Calculated properties

Re4S3Te5 (#156) by WC -> density of states within about 0.4 eV of the Fermi level 0.835 states/eV per atom
Si8C5Ge3 (#8) by DFT (r2SCAN) -> density of states within about 0.4 eV of the Fermi level 0.090 states/eV per atom
TiNb2HfO8 (#35), [001] axis strained uniaxially by +1.5% by DFT (LDA) -> density of states within about 0.4 eV of the Fermi level 0.557 states/eV per atom, largest spin moment on one atom 0.000 μB
Fe6ZrGe6 (#191), ε_biax = -2.4% in the (11-20) plane by DFT (r2SCAN) -> density of states within about 0.4 eV of the Fermi level 0.487 states/eV per atom, spin polarisation near the Fermi level -18.76 %, largest spin moment on one atom 2.434 μB, energy relative to the unstrained cell 16.96 meV/atom, mean in-plane stress, positive in tension -8.404 GPa [measured: unstrained Fe6ZrGe6 (P6/mmm): ordered moment = 1.96 μB (for Fe, 2 K, powder neutron diffraction)]
Ru3NbO8 (#65), [100] axis strained uniaxially by -4.5% by revPBE -> density of states within about 0.4 eV of the Fermi level 0.592 states/eV per atom, energy relative to the unstrained cell 18.79 meV/atom, uniaxial stress, positive in tension -13.66 GPa
TiHf2N3 (#12) by DFT (LDA) -> density of states within about 0.4 eV of the Fermi level 0.341 states/eV per atom
Sn3C2Ge (#156) by DFT (LDA) -> density of states within about 0.4 eV of the Fermi level 0.215 states/eV per atom
Al5BN3P3 (#8), lattice fixed to that of Ga5BN3P3 by DFT-PBEsol -> density of states within about 0.4 eV of the Fermi level 0.063 states/eV per atom
Sn2GeSiTe8 (#111) by SCAN -> density of states within about 0.4 eV of the Fermi level 0.587 states/eV per atom
Pt3HfS7Se (#156), P = 4.5 GPa by DFT (LDA) -> density of states within about 0.4 eV of the Fermi level 0.150 states/eV per atom
Mn2LaGe2 (#139), collinear AFM, moments changing sign from one (110) plane to the next by DFT-PBEsol -> density of states within about 0.4 eV of the Fermi level 0.953 states/eV per atom, spin polarisation near the Fermi level 1.14 %, largest spin moment on one atom 2.478 μB, energy relative to the ferromagnetic start 118.8 meV per Mn atom [measured: Mn2LaGe2 (ThCr2Si2-type tetragonal, I4/mmm): ordered moment = 3.13 μB (for Mn, 28 K, powder neutron diffraction)]
Al11Ga (#38) by PBE+D3 -> density of states within about 0.4 eV of the Fermi level 0.388 states/eV per atom
WTa6B7 (#12) by DFT (r2SCAN) -> density of states within about 0.4 eV of the Fermi level 0.213 states/eV per atom
SnMn3C (#115) by LAK -> density of states within about 0.4 eV of the Fermi level 0.459 states/eV per atom, largest spin moment on one atom 3.220 μB [measured: SnMn3C (cubic antiperovskite, Pm-3m): ordered moment = 2.4 μB (powder, for Mn, neutron diffraction)]
Si2CGe (#8), [100] axis strained uniaxially by +3% by DFT (r2SCAN) -> density of states within about 0.4 eV of the Fermi level 0.186 states/eV per atom, energy relative to the unstrained cell 8.100 meV/atom, uniaxial stress, positive in tension 5.941 GPa
TaNb3O8 (#21) by DFT (LDA) -> density of states within about 0.4 eV of the Fermi level 0.215 states/eV per atom